First-principles data

Calculations on Co3IrZr2 (R-3m, no. 166) with PBEsol yield a volume of 14.0 Å³ per atom.
With LDA, we obtain for MgLa3Y2 (P4/mmm) a volume of 31.5 Å³ per atom.
As measured, CuTe (Pmmn) has a volume of 22.45 Å³/atom (diffraction). With LDA, we obtain for orthorhombic copper(II) telluride a volume of 21.3 Å³ per atom.
Calculations on AlLaMgY (F-43m, no. 216) with PBEsol yield a volume of 26.0 Å³ per atom.
With N12, we obtain for AlAuS2 (I-42d, no. 122) a volume of 20.3 Å³ per atom.
With r2SCAN, we obtain for Rb2PdS2 (Immm) (+1% uniaxial strain along [100]) a volume of 26.6 Å³ per atom.
Calculations on TeAsCl (P3m1) with HSE06+D3 yield a volume of 26.8 Å³ per atom.
Calculations on Cd3HgS6Zn2 (P3m1, no. 156) with Stillinger-Weber (force field) yield a volume of 23.0 Å³ per atom.